Computed values

* Sr-La-Ni compound SrLa₂Ni₉ (space group No. 166), Sr_La[0], 36-atom cell: HSE06 density of states within about 0.4 eV of the Fermi level 0.298 states/eV per atom, spin polarisation near the Fermi level 17.53 %, largest spin moment on one atom 0.671 μB
* Sc2Ag3 (space group I4/mmm), neutral Sc-on-Ag antisite (next to 6 Ag and 8 Sc), 25-atom cell, Sc-rich: HSE06 (remark: doubtful: it includes the strain energy of another functional's geometry) defect formation energy 0.7 eV
* calcium tin sulfide CaSn₂S₄ (space group No. 40), V_S[0] (3-fold site), 28-atom cell: r2SCAN+SOC computed widest gap near the Fermi level 1.577 eV, computed gap between filled and empty levels 1.577 eV
* LaGaOS₂ (space group No. 57), Cl_O, 1 in 8: PBEsol computed widest gap near the Fermi level 1.759 eV, computed gap between filled and empty levels 0.000 eV [lab value: undoped LaGaOS2 (Pbcm): band gap 3.0 eV (diffuse reflectance)]
* Pd-Cu compound Pd₄Cu (space group No. 139), (110) surface, 3.9 Å film: r2SCAN+D3(BJ) (remark: doubtful) density of states within about 0.2 eV of the Fermi level 1.673 states/eV per atom
* Ga₄SeS₃ (space group No. 12): r2SCAN+D3(BJ) hole mass (harmonic mean over directions) 0.428 m_e
* SrCuGe (space group P63/mmc), (11-20) surface, 8.3 Å film: PET-OMat-S (machine-learned potential) surface energy 0.9 J/m²
* zirconium gallium oxide Zr₃GaO (space group No. 63), V_Zr[0] (14-fold site), 30-atom cell: PBEsol density of states within about 0.4 eV of the Fermi level 0.576 states/eV per atom
* 1T-palladium diselenide (space group No. 164), two-dimensional crystal, 3 layers: BEEF-vdW work function 5.4 eV [lab value: PdSe2 (puckered pentagonal layered, Pbca): work function 4.88 eV (film, 20 layers, Kelvin probe force microscopy)]
* matlockite-type BaFI (space group P4/nmm), (100) surface, 6.9 Å film: r2SCAN electron affinity 1.1 eV
* Al₈PAs₃Sb₄ (space group No. 6), V_Sb[0] (site 4 of 4), 32-atom cell: HSE06 (remark: doubtful) net spin moment of the cell 0.000 μB, largest spin moment on one atom 0.000 μB
* calcium iridium oxide CaIrO₄ (space group No. 14), Ru_Ir, 1 in 4: r2SCAN (remark: doubtful: two programs disagree under PBEsol) substitution energy -0.7 eV
* yttrium zirconium arsenide YZrAs (space group No. 129): PBEsol bulk modulus 100 GPa
* Ga2Te5 (space group C2/m): r2SCAN+D4 energy of formation -0.3 eV per atom
* titanium indium nitride Ti₆In₂N (space group No. 164), Oᵢ[0], 27-atom cell: AM05 density of states within about 0.4 eV of the Fermi level 1.058 states/eV per atom
* yttrium ruthenium silicide YRuSi (space group No. 129), V_Si[0], 24-atom cell, from the pure elements: SCAN+rVV10 (remark: doubtful: it includes the strain energy of another functional's geometry) defect formation energy 4.5 eV
* tungsten diphosphide (space group No. 36), Ag_W, 25% Ag: optB88-vdW (remark: doubtful: the average over energy may be far from the value at the Fermi level itself, and can even change the other way) density of states within about 0.4 eV of the Fermi level 0.281 states/eV per atom
* Co2Ni3Al2 (space group C2/m), (001) surface, 11.2 Å film: r2SCAN work function 4.2 eV
* Sc-Rh-Cu-Al compound ScRhCuAl (space group No. 216), (110) surface, 10.9 Å film: HISS work function 4.0 eV
* La2Ir3CuAl4 (space group C222), neutral Cu-on-Al antisite (site 1 of 3), 30-atom cell, from the pure elements: r2SCAN+SOC (remark: doubtful: it includes the strain energy of another functional's geometry) defect formation energy 1.4 eV
* Mn-Fe-Al compound Mn₂FeAl₃ (space group No. 123): PBEsol+DMFT largest lasting moment of a d shell in the paramagnet 2.120 μB, largest instantaneous moment of a d shell 2.662 μB
* VPt₂S₄Te₂ (space group No. 12), two-dimensional crystal, 1 layer: MS0 (remark: doubtful: it includes the strain energy of another functional's geometry) energy of formation -0.4 eV per atom
* Mg₄Ir₂GeSi (space group No. 187), Bi_Ge, 1 in 4: rev-vdW-DF2 (remark: doubtful: it includes the strain energy of another functional's geometry) substitution energy 1.9 eV
* V-Mo compound V₄Mo₃ (space group No. 166), (0001) surface, 18.6 Å film: r2SCAN+SOC density of states within about 0.2 eV of the Fermi level 0.894 states/eV per atom